r²SCAN gives orthorhombic terbium zirconium nickel antimonide (TbZrNiSb₄) [Pmm2] an average volume per atom of 23.6 Å^3/atom. r2SCAN+rVV10 gives trigonal thallium iridium telluride (TlIrTe₂) [P-3m1] a net magnetic moment μ of 0.00 Bohr magnetons per atom. an optimally tuned hybrid (PBE-based) predicts that rhombohedral lithium yttrium scandium oxide (Li₆YScO₆) [R3] has a tuned fraction of short-range exact exchange of 30.4 % and a second central moment of the Wannier function used in the tuning procedure of 1.02 Å². r2SCAN+rVV10 predicts that CsV2OSe2 [P4/mmm] has a net magnetic moment μ of 0.00 Bohr magnetons per atom. r²SCAN gives orthorhombic RhO₂H [Pnnm] a formation energy from the elements of -1.02 eV per atom. GGA-PBE gives ScRh2P [Pnma] a formation energy from the elements of -1.06 eV per atom. r2SCAN+rVV10 predicts that Tl2AgVO4 [P21/m] has an average volume per atom of 16.7 Å^3/atom. HSEsol gives sulvanite-type Cu₃NbTe₄ a computed Eg of 1.56 eV. r2SCAN+U+rVV10 predicts that triclinic rubidium manganese chloride (RbMnCl₄) [P-1] has a max. atomic moment of 3.77 μ_B, a magnetization of 0.29 T and a lowest energy among non-FM spin configurations, referenced to FM of 2 meV per magnetic atom. PBEsol+DMFT at 600 K with a fixed double counting, paramagnetic predicts that orthorhombic Co-Ni-In compound CoNi₅In₂ [Amm2] (double counting: fixed, kelvin: 600) has an energy gap from paramagnetic DMFT of 0.0 eV, an effective mass enhancement from dynamical mean-field theory of 2.1, a DMFT Sommerfeld coefficient per mole of formula units of 83.3 mJ/(mol K²), a max. long-lived local moment mz (DMFT, PM phase) of 1.1 μ_B and a largest equal-time local moment along one axis in DMFT of 1.64 μ_B. r²SCAN gives triclinic barium gold fluoride (BaAu₂F₈) [P-1] a net magnetic moment μ of 0.00 Bohr magnetons per atom. r2SCAN+rVV10 gives R-Nb₂O₅ a bulk elastic modulus of 167 GPa. r2SCANh gives trigonal titanium bromide (TiBr₂) [P-3m1] a max. atomic moment of 1.59 μ_B, a magnetization of 0.00 T and a lowest energy among non-FM spin configurations, referenced to FM of -26 meV per magnetic atom. r²SCAN gives K2NiP2 [Pnma] an average volume per atom of 25.2 Å^3/atom. When K2NiP2 (Cmcm) is measured, the volume is 24.76 Å³/atom (diffraction). r²SCAN predicts that triclinic yttrium zirconium oxide (Y₄Zr₃O₁₂) [P-1] has a density ρ of 5.41 g/cm³, a signed distance to the hull of all other phases (positive above) of -13 meV/atom and an E_coh per atom of 7.40 eV per atom. r2SCAN+rVV10 gives YInSe2 [R-3m] (remark: the crystal is unstable) a reaction energy for loss of selenium as a solid of 1.04 eV per atom. GGA-PBE predicts that tetragonal cesium potassium vanadium sulfide (CsKV₂S₄) [I-4] has an average volume per atom of 28.7 Å^3/atom. r²SCAN predicts that cubic magnesium indium sulfide (MgIn₂S₄) [Fd-3m] (NSP calculation) has an average volume per atom of 22.5 Å^3/atom. As measured, MgIn2S4 (Fd-3m) has a volume of 21.80 Å³/atom (diffraction). r2SCAN+rVV10 predicts that rhombohedral sodium cadmium arsenide (Na₄CdAs₂) [R-3m] has a net magnetic moment μ of 0.00 Bohr magnetons per atom. r²SCAN predicts that monoclinic LaSbO₃ [P2₁/c] has a formation energy from the elements of -2.55 eV per atom. r²SCAN gives V2MoFe2Be18 [Fd-3m] a bulk elastic modulus of 144 GPa. r²SCAN predicts that hexagonal Ta₃Fe₃BP₂ [P-62m] has a density ρ of 11.63 g/cm³, a signed distance to the hull of all other phases (positive above) of 98 meV/atom, an E_coh per atom of 6.24 eV per atom and a DOS at the Fermi level of 0.47 per eV per atom. GGA-PBE gives orthorhombic strontium tin sulfide (Sr₂SnS₄) [Ama2] a computed Eg^dir of 2.47 eV. HSE predicts that NaLa2NbO6 [P21/c] has an average volume per atom of 13.8 Å^3/atom. r²SCAN predicts that rhombohedral Ca₂AsI [R-3m] (NSP calculation) has a bulk elastic modulus of 34 GPa. r²SCAN gives tetragonal gadolinium beryllium silicide (GdBe₂Si₂) [I4/mmm] a formation energy from the elements of -0.34 eV per atom. r2SCAN+rVV10 gives SrCu2O3 [Cmmm] a density ρ of 5.60 g/cm³, a signed distance to the hull of all other phases (positive above) of 8 meV/atom and an E_coh per atom of 4.71 eV per atom. r²SCAN predicts that trigonal Bi₂Ge₂Te₅ [P3m1] has a net magnetic moment μ of 0.00 Bohr magnetons per atom. r²SCAN predicts that NaReO4 [I41/a] (gap: G0W0, wavelength: 589, thickness: 500) has a computed Kane energy at the minimum direct band gap of 0.00 eV. diffusion Monte Carlo on cohesion (with LDA's fixed nodes) predicts that monoclinic KClO₃ has a cohesive energy E_coh from diffusion quantum Monte Carlo of 2.76 eV per atom. r²SCAN gives MnSnF6 [Fm-3m] an average volume per atom of 16.7 Å^3/atom. Measurements on MnSnF6 (R-3) find a volume of 14.93 Å³/atom (diffraction). GGA-PBE predicts that rhombohedral Mn-Be compound Mn₂Be₁₇ [R-3m] has a formation energy from the elements of -0.07 eV per atom.